First-principles data

| formula | symmetry | case | method | remark | highest zone-center phonon frequency [cm-1] | lab value |
|---|---|---|---|---|---|---|
| Ga5P4As | Imm2 | - | PET-OMAD-S (machine-learned potential) | without LO-TO splitting | 371 | - |
| CSnZr2 | R-3m | - | vdW-DF2 | without LO-TO splitting | 503 | - |
| WSiC2 | P63mc | - | SevenNet-l3i5 (machine-learned potential) | without LO-TO splitting | 857 | - |
| CaSnTe2 | P4/mmm | - | PET-OMat-S (machine-learned potential) | without LO-TO splitting | 153 | - |
| Al2As3In3P2 | R3m | - | GGA-PBEsol | without LO-TO splitting | 417 | - |
| Mn3Mo | Immm | -2.4% biaxial strain in the (001) plane, other dimensions held | GGA-PBEsol | without LO-TO splitting | 322 | - |
| SiC | Cmmm | +0.8% biaxial strain in the (001) plane | rev-vdW-DF2 | without LO-TO splitting | 1399 | unstrained SiC (3-layer polytype, F-43m): highest zone-centre phonon = 795 cm⁻¹ (Raman) |
| Rb2AcLaSe4 | P2/m | - | HSE | without LO-TO splitting | 154 | - |
| IrLa | R-3m | - | HSE | without LO-TO splitting | 208 | - |
| BaPO3 | Fm-3m | - | vdW-DF2 | without LO-TO splitting | 521 | - |
| La2PtPdP2 | P-6m2 | - | GGA-PBEsol | without LO-TO splitting | 290 | - |
| BeCdS4Zn2 | P-42m | - | GGA-PBEsol | without LO-TO splitting | 491 | - |
| CuGa2PdTi2 | P-6m2 | - | PET-OMAD-S (machine-learned potential) | without LO-TO splitting | 272 | - |
| HfMo4Sc | F-43m | - | r²SCAN | without LO-TO splitting | 319 | - |
| N2SeZr2 | P63/mmc | (0001) biaxial strain, ε = +1% | HSE | without LO-TO splitting | 676 | - |
| AcRbSeTe | R3m | cell parameters taken from KAcSeTe | GGA-PBEsol | without LO-TO splitting | 134 | - |